{"compound": "hexagonal LiAgNaSb", "space_group": "P6₃mc", "system": "+1% (0001) biaxial strain, out-of-plane dimension fixed", "method": "HSE06", "calculated electronic band gap [eV]": 0.4}
{"compound": "MgHgS2", "space_group": "P3m1", "method": "PBEsol", "remark": "doubtful", "average electronic part of the relative permittivity": 6.794, "Tr(κL)/3 at 300 K [W/mK]": 3.820, "κL perpendicular to c at 300 K [W/mK]": 4.606, "κph ∥ c at 300 K [W/mK]": 2.248, "κl,avg (300 K, no isotope scattering) [W/mK]": 3.872, "static refractive index n(0) averaged over directions": 2.607}
{"compound": "trigonal K₂Rb₃CsAs₂", "space_group": "P3m1", "system": "uniaxial [0001] strain of -2%", "method": "SevenNet-0 (machine-learned potential)", "mean atomic volume [Å³ per atom]": 43}
{"compound": "orthorhombic Al₄As₃Bi", "space_group": "Amm2", "method": "r2SCAN", "harmonic mean of the directional hole effective masses [mₑ]": 0.189, "G_Hill [GPa]": 38.71, "Hill Young's modulus EH [GPa]": 97.01, "ν (Hill average)": 0.253, "vL (polycrystal) [km/s]": 5.101}
{"compound": "tetragonal Ni₅V", "space_group": "P4/mmm", "method": "PBEsol", "remark": "without LO-TO splitting", "highest-frequency Γ mode without LO–TO splitting [cm^-1]": 300}
{"compound": "MnFeSi8", "space_group": "Cmmm", "method": "HSE06", "remark": "doubtful", "largest normal-mode wavenumber at the simulation cell's Brillouin-zone center [cm^-1]": 467.5}
{"compound": "hexagonal Ti₄AsN₂S", "space_group": "P-6m2", "method": "MACE-MPA-0 (machine-learned potential)", "remark": "without LO-TO splitting", "highest-frequency Γ mode without LO–TO splitting [cm^-1]": 484}
{"compound": "tetragonal VTaSi₂P₂", "space_group": "P4mm", "method": "r2SCAN", "density of states within about 0.4 eV of the Fermi energy [states/eV per atom]": 0.223, "largest normal-mode wavenumber at the simulation cell's Brillouin-zone center [cm^-1]": 550.5}
{"compound": "SrNbO3", "space_group": "P4/mbm", "method": "PBEsol", "E_form [eV per atom]": -2.9}
{"compound": "orthorhombic W₂MoTa₆Ti₃", "space_group": "Immm", "method": "LDA", "remark": "doubtful: it includes the strain energy of another functional's geometry", "enthalpy of mixing ΔH_mix from the Immm end members TiTa₂Mo and TiTa₂W [meV/atom]": 0.638}
{"compound": "SbVO4", "space_group": "C2", "method": "HSE06", "calculated electronic band gap [eV]": 3.5}
{"compound": "monoclinic ZrCu₂RbKTe₄", "space_group": "P2", "method": "SG4", "E_form [eV per atom]": -0.7}
{"compound": "tetragonal In₂ZnLaAl", "space_group": "I-4m2", "method": "OFR2", "mean atomic volume [Å³ per atom]": 23}
{"compound": "stannite-type SnCdCu₂Se₄", "system": "uniaxial [001] strain of +3%", "method": "r2SCAN", "remark": "without LO-TO splitting", "highest-frequency Γ mode without LO–TO splitting [cm^-1]": 226}
{"compound": "tetragonal Hg₂SiS₄", "space_group": "I-4", "method": "WC", "remark": "doubtful: it includes the strain energy of another functional's geometry", "E_form [eV per atom]": -0.4}
{"compound": "trigonal Ta₂CaO₆", "space_group": "P-31m", "method": "r2SCAN", "mean atomic volume [Å³ per atom]": 13, "lab value": "Ta2CaO6 (Pnma): volume 12.41 Å³/atom (diffraction)"}
{"compound": "monoclinic GaHg₂CuTe₃S", "space_group": "Cm", "method": "HSE06", "E_form [eV per atom]": -0.4}
{"compound": "trigonal Ga₂AgAu₂Sc", "space_group": "P-3m1", "system": "in the YAu₂AgGa₂ lattice", "method": "PBEsol", "product of resistivity and electron mean free path along the c direction [10⁻¹⁶ Ω m²]": 11.26}
{"compound": "InAsO4", "space_group": "Cmmm", "method": "r2SCAN", "harmonic mean of the directional hole effective masses [mₑ]": 1.514, "G_Hill [GPa]": 90.60, "Hill Young's modulus EH [GPa]": 236.1, "ν (Hill average)": 0.303, "vL (polycrystal) [km/s]": 7.097}
{"compound": "β-KrF₂", "system": "at 1 gigapascals", "method": "BEEF-vdW", "remark": "without LO-TO splitting", "highest-frequency Γ mode without LO–TO splitting [cm^-1]": 502}
{"compound": "trigonal Ga₃InTe₂S₂", "space_group": "P3m1", "method": "r2SCAN", "harmonic mean of the directional hole effective masses [mₑ]": 0.288}
{"compound": "Nb3In", "space_group": "Pm-3n", "system": "+1% biaxial strain in the (110) plane", "method": "MS-B86bl", "density of states within about 0.2 eV of the Fermi energy [states/eV per atom]": 1.429, "E_strained − E_unstrained [meV/atom]": -0.265, "average in-plane stress (σxx + σyy)/2 (tensile > 0) [GPa]": 0.399}
{"compound": "tetragonal PbCdAgNaO₄", "space_group": "I-4", "method": "HSE06", "E_form [eV per atom]": -0.8}
{"compound": "orthorhombic CoIrRuNb", "space_group": "Pmmm", "system": "+1.6% equibiaxial strain in (001)", "method": "r2SCAN", "remark": "without LO-TO splitting", "highest-frequency Γ mode without LO–TO splitting [cm^-1]": 196}